1. BaRu3Cu2 [P6/mmm]: GGA-PBEsol bulk modulus 151 GPa
2. MgSc2HfO6 [R-3]: RPA@r2SCAN ΔE_f -3.55 eV atom⁻¹
3. Y3P2Bi [P-3m1], at 4 GPa: DFT-LDA calculated energy gap 0.00 eV
4. YGaCl6 [R-3]: GGA-PBEsol hole conductivity effective mass (directional harmonic mean) 0.995 m₀, polycrystalline shear modulus in the Voigt-Reuss-Hill approximation 19.08 GPa, isotropic Young's modulus in the Voigt–Reuss–Hill (VRH) scheme 46.45 GPa, elastic tensor component C11 46.55 GPa, elastic tensor component C12 6.78 GPa
5. Mg2GdPd [I4/mmm]: PBEsol+SOC DOS near E_F (about ±0.4 eV) 0.999 states/eV per atom, maximum atom-resolved spin moment 6.879 μ_B, largest orbital moment magnitude on any atom 0.077 μ_B
6. orthorhombic Hf3InP [Cmcm], +1.6% uniaxial strain along [010]: MACE-MPA-0 (machine-learned potential) mean atomic volume 20.8 A^3/atom
7. rhombohedral ordered PbSnSe0.25Te1.75 [R3m]: HSE calculated E_g^dir 0.646 eV
8. hexagonal chromium monosulfide [P6_3/mmc], -1.2% biaxial strain in the (0001) plane: GGA-PBEsol mean atomic volume 13.1 A^3/atom; vs experiment: unstrained CrS (P63/mmc): volume 14.81 Å³/atom (diffraction)
9. trigonal RbLiRhF6 [P312]: GGA-PBEsol softest optical mode frequency at q = 0 (negative if unstable) 60.76 1/cm
10. cubic HfZrRuCo [F-43m]: GGA-PBEsol softest optical mode frequency at q = 0 (negative if unstable) 162.3 1/cm
11. orthorhombic InGa2BP4 [Amm2]: GFN1-xTB (tight binding) mean atomic volume 20.6 A^3/atom
12. triclinic ordered Ta0.5Nb0.5S2 [P1]: SevenNet-0 (machine-learned potential) (remark: doubtful: it includes the strain energy of another functional's geometry) ΔE_f -1.03 eV atom⁻¹